{"formula": "Zr5CoPb3", "sg": "P63/mcm, No. 193", "xc": "r²SCAN", "4d orbital population per Zr atom (occupied states)": 3.1, "normalized first moment of the occupied Zr 4d projected density of states about EF [eV]": -1.70, "3d orbital population per Co atom (occupied states)": 7.7, "normalized first moment of the occupied Co 3d projected density of states about EF [eV]": -2.44, "6s orbital population per Pb atom (occupied states)": 1.5, "normalized first moment of the occupied Pb 6s projected density of states about EF [eV]": -9.19}
{"formula": "C14H16ClNO2", "sg": "P21, No. 4", "xc": "r2SCAN+rVV10", "conduction-band density-of-states effective mass [m0]": 7.9, "effective density of states at the conduction band edge at 300 K [cm⁻³]": 5.6e+20, "energy distance from the lowest conduction band to the next [eV]": 0.00, "hole eff. mass [m0]": 12, "density of states effective mass of holes [m0]": 11, "effective density of states in the valence band at 300 K [cm⁻³]": 9.8e+20}
{"formula": "Li2CaTa2O7", "sg": "I4/mmm, No. 139", "xc": "r²SCAN", "compression modulus [GPa]": 122}
{"formula": "PdAgAu", "sg": "I4mm", "xc": "r²SCAN", "interband contribution to ε2 at 0.5 eV": 31, "interband contribution to ε2 at 0.75 eV": 13, "interband contribution to ε2 at 1 eV": 14, "interband contribution to ε2 at 1.25 eV": 16, "interband contribution to ε2 at 1.5 eV": 16, "interband contribution to ε2 at 2 eV": 15}
{"formula": "C9H5N3S", "sg": "P-1, No. 2", "xc": "r2SCAN+rVV10", "Pugh's ductility index (B/G)": 2.20, "longitudinal sound velocity [km/s]": 3.64, "shear-wave speed cs [km/s]": 1.94, "Debye-averaged speed of sound [km/s]": 2.16, "Debye temperature [K]": 292, "lower limit of lattice thermal conductivity [W/(m·K)]": 0.86}
{"formula": "mullite-type BiMn2O5", "xc": "r2SCAN+U", "11 component of the elastic stiffness tensor in Voigt notation [GPa]": 159, "12 component of the elastic stiffness tensor in Voigt notation [GPa]": 105, "13 component of the elastic stiffness tensor in Voigt notation [GPa]": 91.1, "22 component of the elastic stiffness tensor in Voigt notation [GPa]": 305, "23 component of the elastic stiffness tensor in Voigt notation [GPa]": 123, "33 component of the elastic stiffness tensor in Voigt notation [GPa]": 282}
{"formula": "AuOsBr6", "sg": "C2/m", "xc": "r2SCAN+rVV10", "separation of the two highest valence bands in the VBM spin channel [eV]": 0.00}
{"formula": "K2ReO4", "sg": "C2/m, No. 12", "xc": "r²SCAN", "effective electron mass at 13° to the a* axis [m0]": 3.4, "me* at 13° from c [m0]": 13, "me* along b [m0]": 18}
{"formula": "NaAg2I3", "sg": "Cc, No. 9", "xc": "r2SCAN+rVV10", "heat of formation [eV atom⁻¹]": -0.61}
{"formula": "Mn4Nb2O9", "sg": "P-3c1, No. 165", "xc": "r2SCAN+U", "principal EFG component Vzz at the Nb site [×10²¹ V/m²]": 5.61, "Nb-site field-gradient asymmetry parameter": 0.00, "Nb quadrupolar coupling constant CQ (absolute value) [MHz]": 43.4, "highest Nb NQR frequency [MHz]": 7.24}
{"formula": "TiNbO4", "sg": "Cmmm", "xc": "r2SCAN+U", "remark": "metallic, and in good metals electrons carry most of the heat", "Pugh's ductility index (B/G)": 2.10, "longitudinal sound velocity [km/s]": 8.17, "shear-wave speed cs [km/s]": 4.41, "Debye-averaged speed of sound [km/s]": 4.92, "Debye temperature [K]": 653, "lower limit of lattice thermal conductivity [W/(m·K)]": 1.9}
{"formula": "ScCo2Ni4", "sg": "I4/mmm", "xc": "r²SCAN", "principal EFG component Vzz at the Sc site [×10²¹ V/m²]": 0.17, "Sc-site field-gradient asymmetry parameter": 0.00, "Sc quadrupolar coupling constant CQ (absolute value) [MHz]": 0.894, "highest Sc NQR frequency [MHz]": 0.192, "principal EFG component Vzz at the Co site [×10²¹ V/m²]": -3.55, "Co-site field-gradient asymmetry parameter": 0.00}
{"formula": "Tb3Ga5O12", "sg": "Ia-3d, No. 230", "xc": "r²SCAN", "11 component of the elastic stiffness tensor in Voigt notation [GPa]": 293, "12 component of the elastic stiffness tensor in Voigt notation [GPa]": 122, "44 component of the elastic stiffness tensor in Voigt notation [GPa]": 93.7, "measured": "C44 = 96.7 GPa (single crystal, 1.4 K, ultrasound velocity)"}
{"formula": "TaRh6In5", "sg": "Cmmm", "xc": "r²SCAN", "44 component of the elastic stiffness tensor in Voigt notation [GPa]": 88.6, "55 component of the elastic stiffness tensor in Voigt notation [GPa]": 82.8, "66 component of the elastic stiffness tensor in Voigt notation [GPa]": 84.8}
{"formula": "La3MnNi8", "sg": "R3m", "xc": "r²SCAN", "m(Mn) [μ_B]": 4.19}
{"formula": "Y2MgIn2", "sg": "P4/mbm", "xc": "r²SCAN", "calculated band gap [eV]": 0.00}
{"formula": "Cs3TlMn2Cl8", "sg": "P-3m1, No. 164", "xc": "r2SCAN+U+rVV10", "ab-plane effective electron mass [m0]": 2.8, "electron m* (∥ c) [m0]": 15}
{"formula": "Y3Pd7", "sg": "C2/m, No. 12", "xc": "r²SCAN", "heat of formation [eV atom⁻¹]": -0.88}
{"formula": "EuPdAl4Si2", "sg": "P4/mmm, No. 123", "xc": "r²SCAN", "real part of the relative permittivity at 633 nm": 7.3, "imaginary part of the relative permittivity at 633 nm": 22}
{"formula": "SrNiZn", "sg": "P-6m2, No. 187", "xc": "r²SCAN", "volume-normalised absorption cross-section of a small spherical particle in water over 400–700 nm [μm²/μm³]": 19, "volume-normalised absorption cross-section of a small spherical particle in water over 700–1350 nm [μm²/μm³]": 7.0}
{"formula": "FrGdZnSe3", "sg": "Cmcm", "xc": "r2SCAN+rVV10", "formation energy relative to the convex hull [meV atom⁻¹]": 0.0, "volumetric mass density [g/cc]": 6.13, "formation enthalpy with spin-orbit coupling [eV atom⁻¹]": -1.619}
{"formula": "Tl3OsBr7", "sg": "P1", "xc": "r2SCAN+rVV10", "calculated minimum direct energy gap [eV]": 0.43, "calculated fundamental gap including spin–orbit effects [eV]": 0.34}
{"formula": "BaSr2CrF8", "sg": "P-1, No. 2", "xc": "r2SCAN+U", "V/N [Å³/atom]": 16.5}
{"formula": "Ba2FeS3", "sg": "Pnma, No. 62", "xc": "r2SCAN+rVV10", "separation of the two highest valence bands in the VBM spin channel [eV]": 0.00}